First-principles data

r²SCAN predicts that orthorhombic Sc3B4O (Imm2, no. 44) has a compression modulus of 158 GPa.
r²SCAN predicts that ScTiFeCo (F-43m) has a shear modulus G of 72 GPa and a Young's modulus of 181 GPa.
r2SCAN, at 300 K with vibrations predicts that willemite (zinc silicate) has a vibrationally corrected r²SCAN volume at 300 K of 12.48 Å³/atom. Measurements on it find a volume of 12.42 Å³/atom (diffraction).
r²SCAN gives trigonal Hf11Zr4C8 (P3m1, no. 156) a mean atomic volume of 16.2 Å³/atom.
HSE predicts that Ag2S3 (Fdd2) has a HSE06 Fermi surface complexity factor for electrons of 2.3, a minimum eigenvalue of the electron effective mass tensor at the HSE06 level of 0.45 m0, an effective mass m* of electrons along the axis of largest mass from the HSE06 hybrid functional of 1.84 m0, a HSE06 minimum direct CB1–CB2 splitting near the CBM of 0.01 eV, an assured electron Fermi-surface complexity factor N_v*K* at the HSE06 level of 2.3 and an assured DOS mass m_d* for electrons from HSE06 of 1.12 m0.
r2SCAN+rVV10 predicts that orthorhombic GeOsS (P2_12_12_1, no. 19) has a compression modulus of 173 GPa.
r²SCAN gives orthorhombic Ca2Cu9Au (Immm, no. 71) a formation energy per atom of -0.18 eV atom⁻¹.
r²SCAN gives tetragonal Sr3Ge2O7 (I4/mmm, no. 139) a shear modulus G of 96 GPa and a Young's modulus of 237 GPa.
r²SCAN gives tetragonal LuScNi4B4C2 (P4/mmm, no. 123) a total magnetic moment per atom of 0.00 μB per atom.
Boltzmann equation in PET-MAD, on a structure that the potential relaxed and DFT didn't gives triclinic ordered Ga0.75Al1.25O3 (P1, no. 1) (temperature: 300) a MLIP-BTE fraction of phonon thermal conductivity arising from intermode tunneling at 300 K of 2.86 %, a proportion of heat-carrying phonon scattering due to 4-phonon interactions at 300 K (Peierls-Boltzmann equation, machine-learning force field) of 2.9 %, a Λ_50 at 300 K (phonon BTE, MLIP) of 80.7 nm, a lattice thermal conductivity along the a axis at 300 K from the Boltzmann transport equation with a machine learning interatomic potential of 15.83 W/(m·K), a phononic thermal conductivity κ_ph parallel to the crystallographic b axis at 300 K from the BTE with a machine learning potential (MLP) of 21.08 W/(m·K) and a c-axis phonon thermal conductivity κ_ph at T = 300 K (Boltzmann transport equation, MLFF) of 17.15 W/(m·K).
r2SCAN+rVV10 predicts that a (01-15)-oriented rhombohedral Pb3SnGe4Te8 surface (R3m, no. 160) has a surface energy of 0.39 J m⁻².
GGA-PBEsol gives rhombohedral NaZn4AuSc2O8 (R-3m, no. 166) a compression modulus of 132 GPa.
r²SCAN predicts that monoclinic NaCa3Nb4O12 (Pm, no. 6) has a density ρ of 4.85 g/cm^3, a formation energy with respect to competing phases of 28 meV/atom, an energy of cohesion of 6.36 eV atom⁻¹ and a density of states at the Fermi level of 0.27 per eV per atom.
r2SCAN+U gives triclinic Ca4CrV3O12 (P-1, no. 2) a formation energy with respect to competing phases of 21 meV/atom.
r²SCAN predicts that cubic ordered K0.75Na0.25TaO3 (Im-3m, no. 229) has a theoretical bandgap energy of 2.67 eV.
r2SCAN+rVV10 gives tetragonal ordered ZnSn0.5Ge0.5P2 (I-4, no. 82) a shear modulus G of 49 GPa and a Young's modulus of 121 GPa.
HSEsol gives CuSbTe2 (P3m1) a theoretical bandgap energy of 0.78 eV.
r2SCAN+rVV10 predicts that a (001)-oriented tetragonal ordered ZnGe0.5Si0.5As2 surface (I-42m, no. 121) has a surface energy of 0.83 J m⁻².
r²SCAN predicts that orthorhombic MnTi2O6 (Pnnm, no. 58) has a maximum local magnetic moment of 2.50 μ_B, a saturation magnetic polarisation J_s of 0.00 T and a ferromagnetic stabilization energy relative to the lowest competing magnetic order of -5 meV per magnetic atom.
AMSET without the carriers' screening of phonons (r2SCAN's bands fitted to HSE06's, with spin-orbit coupling) predicts that tetragonal CuInSiTe4 (I-4, no. 82) (temperature: 900, bands: hse06, carriers: electrons, doping: 19) has a relative contribution of polar optical phonons to electron scattering in the pure crystal at 900 K of 88 %, a polar optical phonon scattering rate of electrons in the pure crystal at 900 K of 96.3 per ps, a σ (AMSET, n_e = 10¹⁹ cm⁻³, T = 900 K) of 33 S/cm and a Seebeck coefficient calculated with AMSET at 900 K and an electron concentration of 10¹⁹ cm⁻³ of -447 μV/K.
HSE gives trigonal molybdenum trioxide (P31c, no. 159) a theoretical bandgap energy of 3.85 eV. As measured, MoO3 (orthorhombic alpha-MoO3, Pnma) has a band gap of 3.2 eV.
r2SCAN+U predicts that tetragonal Zn4MnO5 (I-4, no. 82) has a shear modulus G of 37 GPa and a Young's modulus of 102 GPa.
r²SCAN gives the (103) surface of Ti3ON (Imm2) a surface energy of 1.60 J m⁻².
r²SCAN gives trigonal silicon nitride (P3, no. 143) (temperature: 300) a maximum directional lattice thermal conductivity at 300 K from the Boltzmann transport equation with r2SCAN of 134.30 W/(m·K), an isotope-pure κ_ph at T = 300 K, averaged over directions (BTE, r2SCAN) of 123.69 W/(m·K), a r2SCAN BTE 4ph share of heat-carrying phonon scattering at T = 300 K of 1.2 %, a phonon MFP at 50% of cumulative κ_L at 300 K from the Boltzmann transport equation with r2SCAN of 728.9 nm, a lattice contribution to the thermal conductivity along a at 300 K (Boltzmann transport, r2SCAN functional) of 114.88 W/(m·K) and a phonon thermal conductivity along b at 300 K from r²SCAN Boltzmann transport calculations of 114.88 W/(m·K). As measured, Si3N4 (P63/m) has a thermal conductivity of 69 W/(m K) (in the basal plane, 300 K).
Boltzmann equation in r2SCAN predicts that half-Heusler TaFeSb (temperature: 300) has an average κ_L (r2SCAN, 300 K) of 31.01 W/(m·K), a lattice contribution to the thermal conductivity along the least conducting axis at 300 K, calculated by solving the BTE with the r²SCAN functional of 31.01 W/(m·K), a ratio of κ_L in the most conductive direction to that in the least conductive at 300 K (Boltzmann transport, r²SCAN) of 1.00, an average phonon linewidth-to-frequency ratio at 300 K from the Boltzmann transport equation with r2SCAN of 0.40 % and a coherence fraction κ_C/(κ_P + κ_C) at 300 K from r2SCAN BTE calculations of 0.25 %. In experiments on TaFeSb (F-43m), the thermal conductivity is 8.8 W/(m K) (polycrystal, 295 K, laser flash).
r²SCAN predicts that Mg4NiPt (I422) has a mean atomic volume of 17.8 Å³/atom.
r²SCAN predicts that monoclinic Cs2TlCuVTe4 (C2, no. 5) has a formation energy per atom of -0.70 eV atom⁻¹.
r2SCAN+rVV10 predicts that rhombohedral ordered Mg0.5Hg0.5O (R-3m, no. 166) has a density ρ of 8.15 g/cm^3, a formation energy with respect to competing phases of 2 meV/atom and an energy of cohesion of 3.79 eV atom⁻¹.
HSE gives triclinic VW2Se2S2 (P-1, no. 2) a theoretical direct band gap of 1.12 eV.
HSE gives monoclinic GaPON2 (Cc, no. 9) a formation energy per atom of -1.07 eV atom⁻¹.
r²SCAN gives tetragonal HgSn2Ge4SiAs2 (I-4m2, no. 119) a formation energy with respect to competing phases of 75 meV/atom and a density of states at the Fermi level of 0.05 per eV per atom.
r²SCAN predicts that trigonal Nb3W2Mo4 (P-3m1, no. 164) has a total magnetic moment per atom of 0.00 μB per atom.